compound, symmetry, system, theory, remark, result, experiment
TiNbSiC, P-6m2, on the lattice of TiNbGaC, DFT (r2SCAN), -, resistivity from phonons at 300 K (in the basal plane) 25.25 μΩ cm; resistivity from phonons at 300 K (along c) 58.86 μΩ cm; electron-phonon coupling constant λ 0.570; electrons' mean free path at 300 K 4.559 nm, -
orthorhombic As1 I1 Zn1, "Cmcm, orthorhombic", -, r2SCAN+D3(BJ), without LO-TO splitting, highest zone-center phonon 273 cm-1, -
L12 MnPt3, Pm-3m, +1.6% biaxial strain in the (110) plane, PET-OMat-S (machine-learned potential), without LO-TO splitting, highest zone-center phonon 195 cm-1, -
tetragonal intermetallic ZrIn2Ga, "I4/mmm, tetragonal", -, DFT (PBEsol), -, resistivity at 300 K 11.3 μΩ cm, -
tetragonal PtAl4Si (platinum aluminum silicide), "P4/mmm, tetragonal", -, HSE12s, -, calculated band gap 0.00 eV, -
tetragonal Au2 Ca2 F2 Se1 Te1, "P4mm, tetragonal", -, DFT-LDA, -, formation energy -1.93 eV/atom, -
tetragonal Br5 Cs2 I1 Ti1, "I4mm, tetragonal", +0.5% biaxial strain in the (110) plane, DFT (PBEsol), doubtful, mean electronic relative permittivity 4.427; long-wavelength refractive index (mean over directions) 2.104, -
Cs3Cl2Br, P-3m1, -, DFT (r2SCAN), -, calculated smallest direct gap 5.085 eV, -
scheelite-type scandium vanadate, "I41/a, tetragonal", +1.5% biaxial strain in the (001) plane, hybrid DFT (HSE06), -, "calculated smallest direct gap 4.081 eV; energy relative to the unstrained cell 4.808 meV/atom; mean in-plane stress, positive in tension 4.760 GPa", "unstrained ScVO4 (I41/amd): optical gap 3.49 eV (77 K, lowest band of the luminescence excitation spectrum)"
cubic Y6InBiC2 (yttrium indium bismuth carbide), "Fm-3m, cubic", -, DFT (PBEsol), -, bulk modulus 85 GPa, -
LaRuGe, P4/nmm, -, hybrid DFT (HSE06), -, density of states within about 0.4 eV of the Fermi level 0.580 states/eV per atom, -
tetragonal intermetallic AuMgCu2, "P4/mmm, tetragonal", on the lattice of AuAgCu2, LAK, -, calculated band gap 0.00 eV, -
Cu3Au-type SnPt3, -, -, DFT (r2SCAN), -, density of states within about 0.4 eV of the Fermi level 0.320 states/eV per atom; shear modulus (Hill average) 64.56 GPa; Young's modulus (Hill average) 176.6 GPa; elastic constant C11 290.5 GPa; elastic constant C12 189.3 GPa; elastic constant C44 75.99 GPa, -
orthorhombic Bi3 P1 S2, "Immm, orthorhombic", -, MS1, -, formation energy 0.05 eV/atom, -
Nb2PdSi2, Immm, -, HSE03, -, lowest optical phonon at the zone centre (negative if imaginary) 105.4 cm⁻¹, -
rhombohedral ordered Sn0.125Si0.375Ge0.5, "R3m, rhombohedral", -, PET-OMAD-S (machine-learned potential), -, lowest optical phonon at the zone centre (negative if imaginary) 35.14 cm⁻¹, -
cubic intermetallic ScZrRuRh, "F-43m, cubic", -, AM05, -, formation energy -0.77 eV/atom, -
trigonal MgZn2P2 (magnesium zinc phosphide), "P-3m1, trigonal", -, hybrid DFT (HSE06), -, calculated band gap 1.20 eV, -
tetragonal intermetallic Ti3Pd5, "P4/mmm, tetragonal", -, DFT (r2SCAN), -, volume 15.4 Å³/atom, -
monoclinic O2 S1 Se1 Sn1 Sr2, "Cm, monoclinic", +0.5% biaxial strain in the (100) plane, DFT (r2SCAN), -, lowest optical phonon at the zone centre (negative if imaginary) 79.61 cm⁻¹; mean electronic relative permittivity 4.961; long-wavelength refractive index (mean over directions) 2.227, -
tetragonal Ba3Lu2O7 (barium lutetium oxide), "I4/mmm, tetragonal", at 6 GPa, DFT (r2SCAN), -, lattice constant a 4.207 Å; lattice constant c 21.50 Å; density 7.629 g/cm³; mean distance to the nearest neighbour 2.251 Å; shortest distance from Ba to its first shell of neighbours 2.516 Å; longest distance from Ba to its first shell of neighbours 2.988 Å, -
tetragonal intermetallic ZrRhAl5, "P4/mmm, tetragonal", -, MS2, -, density of states within about 0.2 eV of the Fermi level 0.325 states/eV per atom, -
NaLa2AgTe4, P2/m, -, DFT (r2SCAN), doubtful, hole mass (harmonic mean over directions) 0.562 m_e, -
monoclinic Al1 As3 Ga1 In2 P1, "Cm, monoclinic", -1% biaxial strain in the (001) plane, DD-RSH-CAM, -, calculated smallest direct gap 1.352 eV, -